Compound, Space group, Case, measured, Theory, Remark, Result
ScHfCN, P4/mmm, -, -, r²SCAN, -, formation energy from the elements -1.60 eV per atom
LiLa12Sn2VO24, R3, -, -, r²SCAN, -, calculated energy gap 1.08 eV
SiC, R-3m, -, "SiC (phase not stated): formation enthalpy -65.3 kJ/mol (298 K, marked uncertain)", r²SCAN, -, formation energy from the elements -0.16 eV per atom
Ca2HfO4, Pbca, -, -, r²SCAN, -, formation energy from the elements -3.49 eV per atom
Li3PSe4, Pmn21, start: r²SCAN, -, G0W0@r²SCAN, -, G0W0-corrected r2SCAN minimum direct band gap 3.86 eV; G₀W₀/r²SCAN gap difference E_g(direct) − E_g(fundamental) 0.09 eV
Li4(BH4)(NH2)3, I213, -, -, r²SCAN, -, elastic shear modulus 12 GPa; Young modulus 32 GPa
Ba2WRe2O12, C2/c, -, -, r²SCAN, -, volume per atom 18.0 A^3/atom
InGaTa4Te4, P2/m, -, -, r²SCAN, -, formation energy from the elements -0.36 eV per atom
inverse Heusler Fe2CoSi, -, -, "saturation moment per atom 1.22 μB (polycrystal, 5 K, SQUID magnetometry at 5 T)", r²SCAN, -, net magnetic moment μ 1.31 μB per atom
TlSr4O5, I4/m, -, -, r²SCAN, -, bulk elastic modulus 92 GPa
MgFe2O4, Cmcm, -, "MgFe2O4 (alloy, Fd-3m): shear modulus 80.1 GPa (ultrasonics at 300 MPa)", r²SCAN, -, elastic shear modulus 78 GPa; Young modulus 207 GPa
Ca23HgSb8(BO3)8, P3m1, (0001) facet, -, r²SCAN, may be polar, surface energy γ 1.32 J m-2
Y2Ni6Rh6As8H, P1, no spin, -, r²SCAN, -, ρ_calc 8.90 g/cm³; cohesive energy E_c 4.66 eV per atom; density of states at the Fermi level 0.458 per eV per atom
TiRhZn, P-3m1, -, -, r²SCAN, -, ρ_calc 8.30 g/cm³; E_hull (compound itself excluded from the hull) 26 meV atom⁻¹; cohesive energy E_c 4.51 eV per atom; density of states at the Fermi level 0.46 per eV per atom
Al6Ge5, R-3c, (10-11) facet, -, r²SCAN, -, surface energy γ 0.90 J m-2
wurtzite-derived Mg2SbN3, Cmc21, start: r²SCAN, -, GW (G0W0@r²SCAN), -, calculated energy gap 3.16 eV
Pd2PtSi, Pnma, -, -, r²SCAN, -, elastic shear modulus 50 GPa; Young modulus 138 GPa
CuCo11O11F, C2/m, -, -, r²SCAN+U, -, maximum magnetic moment on an individual atom 2.59 μ_B; saturation magnetisation μ_0M_s 0.00 T; energy gain of the FM state over the most stable alternative spin configuration -47 meV per magnetic atom
PbSc7In7GeF48, P1, -, -, r²SCAN0, -, volume per atom 15.5 A^3/atom
MgAl2S4, R-3m, (0001) surface, -, r²SCAN+rVV10, -, E_vac − E_VBM (semilocal DFT) 5.60 eV; electron affinity (semilocal DFT) 3.12 eV
CrSi2P4, R3m, -, -, r²SCAN, -, volume per atom 18.8 A^3/atom
Be4Se3S, Pmn21, -, -, HSE06, -, calculated energy gap 4.18 eV
ZnBe3Te4, R3m, -, -, r²SCAN+rVV10, -, bulk elastic modulus 58 GPa
Ti6C5F, P-3m1, -, -, r²SCAN, -, volume per atom 10.6 A^3/atom